DFT results

According to PBEsol, SrNi2ZrO6 (strontium nickel zirconium oxide) (P4/mmm) (P = 12 GPa) has a volume per atom of 9.7 Å³ per atom.
Experimentally, unstrained ZnGeN2 (Pna21) has a volume of 11.40 Å³/atom (diffraction). According to PBE, ZnGeN2 (R3m) (-2% [0001] uniaxial strain) has a volume per atom of 12.0 Å³ per atom.
According to GFN1-xTB (tight binding), InGaAl8As10 (indium gallium aluminum arsenide) (Cm) has a volume per atom of 22.3 Å³ per atom.
According to PBEsol, GaAlN2 (R3m) (R3m order with 50% unlike pairs) has a volume per atom of 10.9 Å³ per atom.
At the LDA level, Ti2GaAl (Pmm2) (-1.5% uniaxial strain along [100]) shows a volume per atom of 14.9 Å³ per atom.
At the PBE level, SnGe9Si6 (P3m1) (-0.5% [0001] uniaxial strain) shows a volume per atom of 23.1 Å³ per atom.
As measured, unstrained InP (F-43m) has a volume of 25.41 Å³/atom (diffraction). According to GFN1-xTB (tight binding), zinc-blende InP (F-43m) (-0.5% [110] uniaxial strain) has a volume per atom of 26.6 Å³ per atom.
In the lab, ScN (Fm-3m) shows a volume of 10.94 Å³/atom (diffraction). According to LDA, rock-salt ScN (Fm-3m) has a volume per atom of 10.8 Å³ per atom.